First-principles data

Experiment gives SnSSe (alloy, P-3m1) a band gap of 1.59 eV (nanostructure, diffuse reflectance). Calculations on a sheet of Janus SnSSe (5 layers) with LDA yield a calculated energy gap of 0.20 eV.
With HSE06, we obtain for cubic ErNi4Cd (F-43m, No. 216) an electronic density of states near the Fermi level (within about 0.4 eV) of 0.393 states/eV per atom, a degree of spin polarisation around E$_F$ of -16.45 % and a maximum atom-resolved spin moment of 2.867 Bohr magnetons.